First-principles data

r2SCAN meta-GGA gives tetragonal MgCdHg2Se4 (I-42m, no. 121) a formation energy from the elements of -0.68 eV atom⁻¹.
r2SCAN meta-GGA predicts that HgMg3STe3 (C2) (on the lattice of HgMn3STe3) (remark: doubtful) has a calculated bandgap energy of 1.04 eV.
r2SCAN meta-GGA gives triclinic CuAgZnSiSTe3 (P1, no. 1) an average volume per atom of 25.7 Å³ per atom.
r2SCAN+D3(BJ) predicts that triclinic NaInP2Se3S3 (P1, no. 1) has a calculated bandgap energy of 1.88 eV.
DFT (PBEsol) gives rhombohedral InGa5BAs7 (R3m, no. 160) (uniaxial [0001] strain of +3%) a wavenumber of the lowest-lying optical phonon at the Brillouin zone centre (negative if imaginary) of 32.46 cm⁻¹.
r2SCAN meta-GGA gives monoclinic ordered Sr0.75Ca0.25Se2 (P2, no. 3) (uniaxial [001] strain of +0.8%) a strain energy per atom of 0.168 meV/atom and a longitudinal stress in uniaxial tension (+) or compression (−) of 0.235 GPa.
r2SCAN meta-GGA predicts that FeSi (Pm-3m) (-1% biaxial strain in the (110) plane) has an average band velocity magnitude at E_F of 1.463 10⁵ m/s, a strain energy per atom of 3.063 meV/atom and an avg. in-plane stress (+ = tension) of -5.006 GPa.
PBEsol+D3(BJ) gives monoclinic KHClI (Pm, no. 6) (remark: doubtful) a direction-averaged hole mass m_h (harmonic mean) of 1.264 m_0.
HSE06 hybrid DFT predicts that orthorhombic ordered In0.5Ga0.5P (Cmmm, no. 65) (at 3 GPa) has a calculated bandgap energy of 1.85 eV. As measured, In0.5Ga0.5P (alloy, F-43m) at ambient pressure has a band gap of 1.9 eV (295 K).
PET-OMat-S (machine-learned potential) gives monoclinic ZrNb3Pd4Ga4 (Cm, no. 8) a polycrystalline shear wave velocity of 2.434 km/s and a Debye temperature Θ_D from the average sound velocity of 321.1 K.
PET-MAD-S 1.6 (machine-learned potential) predicts that triclinic PbHfSe3 (P-1, no. 2) (remark: without LO-TO splitting) has a top zone-centre optical mode of 215 cm⁻¹.
DFT (PBEsol) gives VTaNb (P3m1) a D(E) averaged from about 0.2 eV below to about 0.2 eV above E_F of 1.533 states/eV per atom, an average band velocity magnitude at E_F of 3.015 10⁵ m/s, a VRH shear modulus G of 45.96 GPa, a VRH Young's modulus of 127.6 GPa, an elastic constant C11 of 243.4 GPa and an elastic constant C12 of 166.4 GPa.